Calculated properties

When Si6C4SnGe in P1 ((001) plane strained biaxially by +1%) is calculated with PBEsol (remark: doubtful: it relaxed to a cell whose proportions differ from the given one's by over 8%), the DOS within ~0.4 eV of EF is 0.207 states/eV per atom, the strain energy per atom is 2.302 meV/atom and the ⟨σ∥⟩ (tension positive) is 2.563 GPa.

We ran PBEsol on W2NbGe2Si4 in C2/m and found that its cell volume per atom is 14.2 Å^3/atom.

We ran PBEsol on ordered In0.5Al0.5N in I-42d ((001) plane strained biaxially by +2.4%) and found that its cell volume per atom is 12.9 Å^3/atom.

We ran r²SCAN+D3(BJ)-ATM on CdCl2 in R-3m ((0001) plane strained biaxially by +2%) and found that its calculated Eg (direct) is 4.134 eV. Measurements on unstrained CdCl2 (R-3m) find a band gap of 6.4 eV (single crystal, near-normal-incidence reflectance).

When ordered Sn0.625Si0.375 in P3m1 ((0001) plane strained biaxially by +1.5%) is calculated with LAK, the DOS within ~0.2 eV of EF is 0.097 states/eV per atom.

We ran r2SCAN on CdPdO2 in Pmna and found that its calculated Eg (direct) is 1.186 eV.

We ran MACE-MPA-0 (machine-learned potential) on T′-phase Nd2CuO4 ((001) plane strained biaxially by -1%) and found that its strain energy per atom is 2.791 meV/atom and its ⟨σ∥⟩ (tension positive) is -3.239 GPa.

We ran PBE+D3(BJ) on WReS3Se in P3m1 and found that its cell volume per atom is 18.0 Å^3/atom.